DFT-r2SCAN run on RbMgH3 (No. 221), neutral native Mg interstitial, 40-atom supercell, elemental reference states (remark: doubtful: it includes the strain energy of another functional's geometry) finished: defect formation energy = 5.2 eV
SevenNet-0 (machine-learned potential) run on Ca2PbO4 (No. 55) finished: average volume per atom = 14 A^3/atom [lab value: volume 13.73 Å³/atom (diffraction)]
r2SCAN+rVV10 run on alpha-SnO (No. 129), 2D slab, N = 2 layers finished: E_vac − E_CBM = 3.5 eV [lab value: SnO (P4/nmm): electron affinity 3.8 eV (printed film about 4 nm thick, UPS)]
DFT-PBE run on Y2AlN3 (No. 146), neutral N vacancy (next to 1 Al and 3 Y), 24-atom supercell, elemental reference states (remark: doubtful: it includes the strain energy of another functional's geometry) finished: defect formation energy = 4.2 eV
DFT-PBEsol run on HfZr2Ti2N5 (No. 71) finished: DOS near EF (about ±0.4 eV) = 0.393 states/eV per atom, HfZr4N5–HfTi4N5 mixing energy (Immm endmembers as reference) = 38.08 meV per atom
DFT-PBE run on KCaCO3F (No. 187), (11-20) surface plane, 12.9 Å slab finished: E_vac − E_VBM = 5.7 eV
rev-vdW-DF2 run on SnGeSe4 (No. 10) (remark: doubtful: it includes the strain energy of another functional's geometry) finished: ΔHf = -0.2 eV/atom
DFT-PBEsol run on GaIn3O6 (No. 146), neutral F at an interstitial site, 40-atom supercell, elemental reference states finished: defect formation energy = 0.9 eV
DFT-PBEsol run on HfSn3Ge2Si2O16 (C2) finished: calculated VBM–CBM gap = 2.0 eV
DFT-PBE run on Ge2SeS, 2D slab finished: E_vac − E_VBM = 4.2 eV
PET-MAD-S 1.6 (machine-learned potential) run on NbVN2 (No. 156) (remark: without LO-TO splitting) finished: ω_max(Γ) = 625 1/cm
PBEsol+D3(BJ) run on InAlP2 (P-4m2), Ge substituting for Al, 1 in 8 (remark: doubtful) finished: total magnetic moment per cell = 0.175 Bohr magnetons, maximum site-projected spin moment = 0.020 Bohr magnetons
DFT-r2SCAN run on Mg2ZnCd3O6 (No. 8) (remark: doubtful) finished: directional harmonic mean hole mass ⟨1/mh*⟩⁻¹ = 0.623 m_e
DFT-PBEsol run on SnGeS4, Al dopant on a Ge site in a sheet, 25% Al-doped finished: workfunction = 6.6 eV
DFT-PBEsol run on TaMoCN (P3m1), (11-20) surface, 4.4 Å film finished: DOS near EF (about ±0.2 eV) = 0.437 states/eV per atom
DFT (LDA) run on Ti2CO (No. 166) finished: average volume per atom = 9 A^3/atom
DFT-PBEsol run on Bi2Se3 (Pnma), (010) surface, 4.1 Å film finished: surface energy per unit area = 0.3 J/m^2
DFT-PBE run on MnNi3, (111)-oriented film, ~8 Å thick, outermost Ni replaced by Pd finished: net magnetic moment μ = 1.2 μB per atom
DFT (LDA) run on YAl5N6 (No. 12) (remark: doubtful: it includes the strain energy of another functional's geometry) finished: ΔHf = -1.7 eV/atom
PBE+D3(BJ) run on WSSe (R3m), sheet, 4 layers finished: cleaving energy = 0.7 J/m^2
DFT-r2SCAN run on cubic Mg2Ge, neutral Ge-on-Mg antisite defect, supercell of 24 atoms, under germanium-rich conditions finished: defect formation energy = 1.1 eV
DFT-r2SCAN run on InGa3Te4 (I-42m) finished: directional harmonic mean hole mass ⟨1/mh*⟩⁻¹ = 0.339 m_e, highest zone-center phonon frequency of the computed cell = 208.9 1/cm
DFT-PBEsol run on CdNiO2 (No. 166), neutral Cd-on-Ni antisite defect, 28-atom supercell, elemental reference states finished: defect formation energy = -0.7 eV
vdW-DF-C09 run on AlNi (C2/m) finished: calculated VBM–CBM gap = 0.0 eV [lab value: AlNi (CsCl structure, Pm-3m): band gap 0 eV (metallic, no gap)]